Compound & Space group & Method & Calculated band gap [eV] & expt. \\
\hline
GeO2 & Pnma & HSE06 & 4.20 & GeO2 (rutile, P42/mnm): band gap = 4.6 eV (single crystal, spectroscopic ellipsometry) \\
Mn2RhPd2 & Cmmm & r2SCAN & 0.00 & - \\
InHgAu2 & Pmmn & r²SCAN+rVV10 & 0.00 & - \\
Ba5Sb4 & Cmce & G0W0 with spin-orbit coupling & 0.92 & - \\